Computed values

Measurements on GaAs (F-43m) find a volume of 22.59 Å³/atom (diffraction). According to revTPSS, cubic GaAs has a volume of 22.9 Å³/atom.

In experiments on Pb3O4 (P42/mbc), the volume is 18.20 Å³/atom (293 K, diffraction). According to DFT-r2SCAN, Pb3O4 (space group P42/mbc, no. 135) has a volume of 18.8 Å³/atom.

Experiment gives Tm2S3 (Ia-3) a volume of 24.35 Å³/atom (diffraction). At the DFT-PBE level, Tm2S3 (space group Ia-3) shows a volume of 24.7 Å³/atom.

When Al2Co3Si3O12 (Ia-3d) is measured, the volume is 9.40 Å³/atom (diffraction). According to PBE+U, Al2Co3Si3O12 garnet has a volume of 9.7 Å³/atom.

According to AM05, Au2LaGe2 (space group I4/mmm, no. 139) has a volume of 20.3 Å³/atom.

In experiments on Ba5In4Te4S7 (Imm2), the volume is 31.43 Å³/atom (293 K, diffraction). According to optB86b-vdW, Ba5In4Te4S7 (space group Imm2) has a volume of 31.4 Å³/atom.

Experimentally, Cs3As (P63cm) has a volume of 46.77 Å³/atom (293 K, diffraction). According to r2SCAN+rVV10, Cs3As (space group P63cm, no. 185) has a volume of 45.4 Å³/atom.

As measured, PtTi (Pm-3m) has a volume of 16.26 Å³/atom (diffraction). According to LAK, α-PtTi has a volume of 15.9 Å³/atom.